Calculated properties

Calculations on Ga7AlAs8 (space group P-4m2) with HSE06@PBE yield a theoretical smallest direct gap of 1.399 eV.
With HSE06@PBE, we obtain for LiSi2N3 (space group Cmc21) (+2.25% shear strain between [100] and [001]) a theoretical smallest direct gap of 7.105 eV.
As measured, unstrained ZrTiO4 (alloy, Pbcn) has a band gap of 3.65 eV (diffuse reflectance at room temperature). With GGA-PBEsol, we obtain for zirconium titanate (ZrTiO4) (space group Cmmm) (-2% (001) biaxial strain) a theoretical smallest direct gap of 2.242 eV.
Calculations on cubic perovskite cesium cadmium fluoride with GLLB-SC yield a theoretical smallest direct gap of 7.217 eV.
Calculations on magnesium hafnate (MgHfO3) (space group R3c) with HSE yield a theoretical smallest direct gap of 6.858 eV.
With rSCAN, we obtain for Au2ZnSiS4 (space group I-42m) (under an applied pressure of 6 GPa) a theoretical smallest direct gap of 0.816 eV.
Calculations on lithium tantalum niobium oxide (Li2TaNbO6) (space group R-3) (uniaxial strain ε = +1% along [1-100]) with GGA-PBEsol yield a theoretical smallest direct gap of 2.942 eV.
Calculations on Sn3S2Se4 (space group P-3m1) (ordered, space group P-3m1, 17% unlike pairs) with TPSS yield a theoretical smallest direct gap of 1.135 eV.
As measured, SrTiN2 (P4/nmm) at ambient pressure has a band gap of 1.63 eV (polycrystal, optical absorption edge). Calculations on strontium titanium nitride (SrTiN2) (space group P4/nmm) (under an applied pressure of 10 GPa) with GGA-PBEsol yield a theoretical smallest direct gap of 0.602 eV.
With SCAN, we obtain for HgZnS2 (space group Cm) (-3% uniaxial strain along [010]) a theoretical smallest direct gap of 0.661 eV.
With HSE03, we obtain for yttrium scandium aluminum nitride (Y2ScAlN4) (space group R3m) a theoretical smallest direct gap of 1.985 eV.
Calculations on Zn2AsI (space group R3m) with HSE06@PBE yield a theoretical smallest direct gap of 1.216 eV.